[HSE06] BaY2ZnSe5 (space group I4/mcm), fixed BaLa2ZnSe5 cell: theoretical band gap Eg = 1.56 eV
[HSE06] Sr2FeO2F2 (space group I4/mmm), -3.6% axial strain in the [110] direction (remark: without LO-TO splitting): ω_max(Γ) = 548 cm-1
[PBE0] zinc-blende cadmium monoxide: theoretical band gap Eg = 1.65 eV; vs experimental value: CdO (Fm-3m): optical gap 2.5 eV
[HSE06] rock-salt HfN (space group Fm-3m), +2.4% uniaxial strain along [111]: atomic volume = 11.7 A^3/atom; vs experimental value: unstrained HfN (Fm-3m): volume 11.53 Å³/atom (diffraction)
[r²SCAN+SOC] ZrAl3-type Pd3In (space group I4/mmm), -1% uniaxial strain along [001]: atomic volume = 16.0 A^3/atom
[GGA-PBEsol] Fr2ZnF5 (space group P4/mmm), +2% axial strain in the [110] direction: frequency of the lowest Γ-point optical mode (negative values denote imaginary frequencies) = 39.99 cm-1
[GGA-PBEsol] Cd2ZnSeS2 (space group Cmc21): atomic volume = 23.8 A^3/atom
[HSEsol] NiPtAs2 (space group P-3m1): average DOS within approximately ±0.2 eV of the Fermi level = 0.344 states/eV per atom, avg. Fermi velocity vF = 7.944 10⁵ m/s
[PET-OMat-S (machine-learned potential)] TaTi4VC3 (space group P3m1): polycrystalline shear modulus in the Voigt-Reuss-Hill approximation = 50.48 GPa, polycrystalline Young's modulus (Hill) = 136.9 GPa, single-crystal elastic constant C11 = 349.6 GPa, single-crystal elastic constant C12 = 86.18 GPa, single-crystal elastic constant C13 = 66.23 GPa, single-crystal elastic constant C33 = 299.0 GPa
[HSE06] chromium disilicide (space group Fddd), (001) biaxial strain, ε∥ = +3%, ε⊥ = 0: average nearest-neighbor distance = 2.461 Å, minimum first-shell distance around Si = 2.461 Å, distance from silicon to the furthest atom in its first coordination sphere = 2.606 Å
[HSE06+D3(BJ)] Sn3SeS5 (space group P3m1), (0001)-plane biaxial strain: +1.5% (remark: without LO-TO splitting): ω_max(Γ) = 360 cm-1
[MACE-MPA-0 (machine-learned potential)] InGa2AsSb2 (space group P3m1), -3% biaxial strain in the (10-10) plane: frequency of the lowest Γ-point optical mode (negative values denote imaginary frequencies) = 33.29 cm-1
[MACE-MPA-0 (machine-learned potential)] NbMoAl6 (space group P4/mmm): atomic volume = 15.0 A^3/atom
[r²SCAN] Li2HgBr2I2 (space group P1) (remark: without LO-TO splitting): ω_max(Γ) = 342 cm-1
[rVV10] HfMoS3Te (space group P3m1): theoretical band gap Eg = 0.00 eV
[MACE-MPA-0 (machine-learned potential)] Zr3CuZn2 (space group P4/mmm): single-crystal elastic constant C44 = 66.78 GPa, VRH Poisson's ratio = 0.329, polycrystalline longitudinal elastic wave velocity vl = 4.673 km s⁻¹, speed of sound (shear waves, polycrystal) = 2.360 km s⁻¹, Debye temperature from elastic wave velocities = 299.7 K